According to r²SCAN+rVV10, monoclinic CuS2 (copper disulfide) [C2/m] has a bulk elastic modulus of 86 GPa. As measured, CuS2 (Pa-3) has a bulk modulus of 98.8 GPa (powder, X-ray diffraction to 7 GPa).